DFT results

According to DFT-HSE06, a (110)-oriented film of Co2PtAl3 (about 8 Å thick, orientation given in the ordered crystal's axes, with gallium in place of the outermost aluminum) has a density of states within about 0.2 eV of the Fermi level of 0.329 states/eV per atom, a spin polarisation near the Fermi level of -1.36 % and a largest spin moment on one atom of 1.816 μB. At the DFT-r2SCAN level, the (100) surface of K2CdSbH in P21/m (14.1 Å film) shows an electron affinity of 0.93 eV. At the r2SCAN+SOC level, neutral nitrogen at an interstitial site in MgIn5Se8 in I-4m2 (vs. pure elements, 28 atoms/cell) (remark: doubtful: it includes the strain energy of another functional's geometry) shows a defect formation energy of 2.21 eV. At the DFT-r2SCAN level, a (110) slab of MgZrRhZn in F-43m (6.8 Å slab) shows a surface energy of 1.50 J/m². According to AM05, a (100) slab of ordered InP0.8As0.2 in I-4 (14.0 Å slab) has an ionization potential of 4.29 eV. At the DFT-PBEsol level, Ca substituting for Y (14-fold site) in Mg3Y4Ir in P4/mmm (1 in 16) shows a substitution energy of 0.23 eV. According to r2SCAN+rVV10, Nb2MoReSe8 in Pmm2 has a lattice constant a of 3.421 Å, a lattice constant b of 12.55 Å and a lattice constant c of 5.865 Å. According to DFT-HSE06, the (100) surface of Cs2MoOBr5 in I4mm (7.5 Å film) has an electron affinity of 4.11 eV. At the HSE03 level, the (11-20) surface of SrAl in R-3m (6.7 Å film) (remark: doubtful: it includes the strain energy of another functional's geometry) shows a surface energy of 0.68 J/m². According to DFT-r2SCAN, Sc2Rh5AlB2 in P4/mbm has a lattice constant a of 9.265 Å and a lattice constant c of 3.049 Å. According to DFT-HSE06, sulfur incorporated on the phosphorus sublattice (site 3 of 7) in Ga6AlP7 in R3m (substitution level 1/21) has a computed widest gap near the Fermi level of 2.028 eV and a computed gap between filled and empty levels of 0.000 eV. According to DFT-PBEsol, gold incorporated on the silver sublattice in Mo7Ag in C2/m (substitution level 1/4) has a density of states within about 0.4 eV of the Fermi level of 0.731 states/eV per atom. According to DFT-PBEsol, a (100) slab of Co6Pd in I4/mmm (6.3 Å slab) has a surface energy of 2.64 J/m². According to DFT-r2SCAN, Cu6BiSbTe8 in Amm2 has a density of states within about 0.4 eV of the Fermi level of 0.445 states/eV per atom and an energy of mixing from Cu3BiTe4 and Cu3SbTe4 in the I-42m structure of 0.679 meV/atom. According to MS-PBEl, lithium incorporated on the scandium sublattice in monoclinic wolframite ScNbO4 (substitution level 1/8) (remark: doubtful: it includes the strain energy of another functional's geometry) has a substitution energy of 8.28 eV. According to MACE-MPA-0 (machine-learned potential), Fe substituting for Ni in Sr2NiSi3 in Pmm2 (1 in 4) has a substitution energy of 1.00 eV. According to DFT-r2SCAN, CaY3Pt8 in P3m1 has a lattice constant a of 5.422 Å and a lattice constant c of 8.825 Å. At the DFT-HSE06 level, the (0001) surface of rhombohedral Ni3Se2 in R32 (14.2 Å film) shows a density of states within about 0.2 eV of the Fermi level of 0.434 states/eV per atom. According to DFT-PBEsol, a (001) slab of BiInS3 in Pnma (6.5 Å slab) has an ionization potential of 5.94 eV. According to DFT-r2SCAN, palladium incorporated on the aluminum sublattice in WAlO4 in C2/m (substitution level 1/8) has a substitution energy of 7.70 eV. At the DFT-PBEsol level, HfAgCu in P4/mmm shows a volume of 16.3 Å³ per atom. At the BEEF-vdW level, Mn2IrCo2PtGa2 in P-4m2 shows a density of states within about 0.4 eV of the Fermi level of 0.430 states/eV per atom, a spin polarisation near the Fermi level of 56.17 % and a largest spin moment on one atom of 3.267 μB. According to DFT-PBEsol, a (010) slab of Ca2PdAu in P2_1/m (6.7 Å slab) has a surface energy of 0.92 J/m². At the DFT-r2SCAN level, bismuth incorporated on the zirconium sublattice in Ba2ZrTiO6 in P4mm (substitution level 1/4) (remark: doubtful) shows a computed widest gap near the Fermi level of 1.204 eV. In the lab, undoped Ba2ZrTiO6 (alloy, Pm-3m) shows a band gap of 3.3 eV (diffuse reflectance). According to SevenNet-l3i5 (machine-learned potential), a neutral antimony vacancy (site 3 of 4) in La4Ni3Sb8 in P-4m2 (vs. pure elements, 30 atoms/cell) has a defect formation energy of 1.96 eV. At the DFT-PBEsol level, a neutral Pb-on-Te antisite (next to 4 Pb and 2 Sn) in PbSnTe2 in Pmma (32-atom cell) shows a density of states within about 0.4 eV of the Fermi level of 0.285 states/eV per atom. According to vdW-DF3-opt1, a (100) slab of KTlS in P2_1/m (16.7 Å slab) has an ionization potential of 3.57 eV. At the r2SCAN+D3(BJ) level, a (100) slab of Mg2ScZn in I4/mmm (4.5 Å slab) shows a work function of 3.65 eV. At the mBEEF level, a (11-20) slab of KRhSe2 in R3m (7.7 Å slab) (remark: doubtful: it includes the strain energy of another functional's geometry) shows a surface energy of 0.57 J/m². At the DFT-r2SCAN level, a neutral potassium vacancy in Rb3KAg2P2 in Pm (32-atom supercell) shows a mean outward shift of the defect site's first shell of neighbours of -0.048 Å and a largest shift of a host atom of 0.563 Å. According to mBEEF, antimony incorporated on the cadmium sublattice (site 2 of 2) in Cd2HgZn3Se6 in P3m1 (doped with 12.5% antimony) (remark: doubtful: the moment doesn't fit the electron count, so bands are partly filled on this k-mesh) has a computed widest gap near the Fermi level of 0.717 eV and a computed gap between filled and empty levels of 0.000 eV. According to DFT-r2SCAN, indium incorporated on the zinc sublattice in stannite Cu2ZnGeSe4 in I-42m (substitution level 1/4) has a lattice constant a of 5.648 Å, a lattice constant c of 11.20 Å, a mean distance from the doped site to its 4 nearest neighbours of 2.621 Å and a change in volume per atom of 2.620 %.